wolframite-type FeVO4: calculated and measured properties

Bulk modulus: calculated: SevenNet-l3i5 (machine-learned potential) 167.6 GPa | lab: 174 GPa (high-pressure powder XRD)